Calculated properties

With r2SCAN, we obtain for PbBaS2 in P21/c a bulk modulus K of 31 GPa.
With HSE06, we obtain for inverse spinel CuGa2O4 in Imma (remark: the magnetic order is undecided) a max. atomic moment of 0.76 Bohr magnetons, a μ_0M_s of 0.00 T and a lowest energy among non-FM spin configurations, referenced to FM of 0.0 meV per magnetic atom.
Calculations on Hf3Ca8GeO16 in P21/m with HSEsol yield a calculated Eg of 5.27 eV.
With r2SCAN, we obtain for a Ga4CaO7(111) slab in C2/c a surface formation energy of 1.09 J/m2.
Calculations on K3TlNbO3F3 in P4mm with r2SCAN+rVV10 yield a crystallographic density Dx of 4.62 g/cm3, a decomposition energy (negative if stable) of 21 meV atom⁻¹ and a cohesive energy Ec of 4.79 eV atom⁻¹.
With r2SCAN, we obtain for V2SiO4 in Pmma an E_f of -2.59 eV atom⁻¹.
Calculations on rhombohedral neodymium aluminum oxide (start: r²SCAN) with G₀W₀@r2SCAN (remark: 4f levels left out) yield a min. Eg^dir (G0W0, r2SCAN start) of 6.74 eV and a minimum direct gap minus fundamental gap from G0W0 on top of r2SCAN of 0.09 eV.
Calculations on a Bi2Y3O(001) slab in P4/nmm with r2SCAN yield a surface formation energy of 0.57 J/m2.
Calculations on LuNi5 in P6/mmm with r2SCAN yield a max. atomic moment of 0.52 Bohr magnetons, a μ_0M_s of 0.29 T, a Fermi-level spin polarization magnitude of 52 % and a lowest energy among non-FM spin configurations, referenced to FM of 26 meV per magnetic atom.
Calculations on a HfCs2Te3(100) slab in Cmcm with r2SCAN+rVV10 yield a surface formation energy of 0.24 J/m2.
Calculations on 1T-HfS2 in P-3m1 (start: r²SCAN, carriers: electrons) with G₀W₀@r2SCAN, with spin-orbit coupling where it matters, at 300 K yield a G0W0 electron density-of-states effective mass of 2.20 m₀.
With r2SCAN, we obtain for Mg2Cu2Li2PH4Br9 in P1 an atomic volume of 23.7 Å3/atom.
Calculations on CaLaTaO4F2 in P-1 with r2SCAN with spin-orbit coupling, ΔSCF scaled to measurement yield an E_abs(Bi³⁺, A band) of 4.75 eV.
With r2SCAN+rVV10, we obtain for a Pb2SrTeSe2(01-11) slab in P-3m1 a surface formation energy of 0.49 J/m2.
With r2SCAN, we obtain for the (103) surface of BaSrPd4Si4 in P4/mmm a surface formation energy of 0.82 J/m2.
With DD-RSH-CAM with spin-orbit coupling, we obtain for Zn6O5F2 in I-4m2 a calculated Eg of 4.55 eV.
With HSEsol, we obtain for PtZn30Te24S5 in C2 a calculated Eg of 1.46 eV.
With r2SCAN, we obtain for a MgLa2GeO6(10-11) slab in R-3 a surface formation energy of 1.59 J/m2.
With HSE06, we obtain for CaSrTe2 in R-3m a calculated Eg of 2.34 eV.
Calculations on Sn3In12Zr5 in I4/m with LDA yield an E_f of -0.33 eV atom⁻¹.
Calculations on Ru13Ti8Ge7 in P4/nmm with r2SCAN yield a modulus of rigidity of 121 GPa and a tensile modulus of 309 GPa.
With GW (G₀W₀@r2SCAN), we obtain for orthorhombic potassium niobium oxide (start: r²SCAN) a calculated Eg of 3.69 eV.
Calculations on ZnSbO3F in Cm with r2SCAN+rVV10 yield a bulk modulus K of 170 GPa.
Calculations on WNi6Sn in Pmm2 with r2SCAN yield an atomic volume of 12.0 Å3/atom.
With r2SCANh, we obtain for AgPN2 in I-42d an E_f of -0.20 eV atom⁻¹.
With r2SCAN, we obtain for Th3Te in P4/nmm a surface energy weighted by Wulff facet area fractions of 0.50 J/m2, a fractional area of the dominant set of symmetry-equivalent faces on the Wulff polyhedron of 63 %, a flatness of the equilibrium crystal shape of 3.34, a crystal elongation from the Wulff construction of 1, an equilibrium crystal shape (ECS) sphericity Ψ of 0.71 and a formation energy of a 5-nanometer particle of -0.335 eV atom⁻¹.
Calculations on Al6AsP5 in P31m with r2SCAN+rVV10 yield a modulus of rigidity of 48 GPa and a tensile modulus of 123 GPa.
Calculations on an InVRu2(100) slab in Fm-3m with r2SCAN+rVV10 yield a work function Φ of 3.81 eV.
Experiment gives CoP (Pnma) a density of 6.24 g/cm³ (MnP type). With r2SCAN, we obtain for CoP in Pnma a crystallographic density Dx of 6.60 g/cm3, a decomposition energy (negative if stable) of -18 meV atom⁻¹, a cohesive energy Ec of 4.56 eV atom⁻¹ and a N(EF) of 0.31 per eV per atom.
When V2O5 (Pmmn) is measured, the formation enthalpy is -1551 kJ/mol, or -2.296 eV/atom (powder, 298 K, standard enthalpy quoted from the CRC Handbook). Calculations on beta-V2O5 in P21/m with r2SCAN+rVV10 yield an E_f of -2.49 eV atom⁻¹.
Experiment gives Hf3N4 (cubic (c-Hf3N4), I-43d) a density of 13.06 g/cm³. Calculations on Hf3N4 (trihafnium tetranitride) in P2/c with r2SCAN yield a crystallographic density Dx of 10.65 g/cm3, a decomposition energy (negative if stable) of 84 meV atom⁻¹ and a cohesive energy Ec of 7.25 eV atom⁻¹.
Calculations on PtFeB in Cmcm with r2SCAN yield an E_f of -0.20 eV atom⁻¹.